compound & symmetry & expt. & method & result \\
\hline
TlBa2SbO6 & Fm-3m & - & HSE06 & calculated least direct gap 1.12 eV \\
Al₂S₄Sr & I4̄, no. 82 & - & HSE06 & calculated least direct gap 5.00 eV \\
BrCl₃Mo & Immm, no. 71 & - & HSEsol & calculated least direct gap 1.18 eV; density 3.56 g/cm³; energy above competing phases 29 meV/atom \\
LaNaS₂ & R3̄m, no. 166 & - & r²SCAN+rVV10 & calculated least direct gap 2.99 eV \\
AgSbSn₃Te₅ & Cm, no. 8 & - & HSE06 & calculated least direct gap 0.42 eV \\
IO₃Rb & R3m, no. 160 & optical gap = 4.0 eV (at an unstated temperature) & HSE06 & calculated least direct gap 3.97 eV \\
Fe₂O₅V & C2/c, no. 15 & - & HSE06 & calculated least direct gap 1.50 eV; density 4.13 g/cm³ \\
Cl₄HgPb & I4₁/a, no. 88 & - & HSE06+D3 & calculated least direct gap 4.19 eV; density 5.67 g/cm³; energy above competing phases 23 meV/atom \\
AlSiCN & P3m1 & - & HSE06 & calculated least direct gap 5.36 eV \\
AlCsF₄ & P6̄2m, no. 189 & - & HSE06 & calculated least direct gap 9.38 eV \\
Ag₂CaO₂ & P4₁2₁2, no. 92 & - & HSE06 & calculated least direct gap 2.32 eV; density 5.47 g/cm³; energy above competing phases 16 meV/atom \\
Ca₅F₃₈Ge₂Ti₅ & P1̄, no. 2 & - & r²SCAN+U & calculated least direct gap 5.06 eV \\
CrMnO₄ & Cmcm, no. 63 & - & PBE+U & calculated least direct gap 1.16 eV \\
AsCsPb & P3m1, no. 156 & - & HSE06 & calculated least direct gap 0.92 eV \\
Na₂O₆OsTa & P2₁/c, no. 14 & - & r²SCAN & calculated least direct gap 1.06 eV \\
AgReO4 & I41/a & density = 7.05 g/cm³ (298 K) & r²SCANh & calculated least direct gap 3.52 eV; calculated band gap with spin-orbit coupling 3.32 eV; density 7.11 g/cm³; energy above competing phases -162 meV/atom \\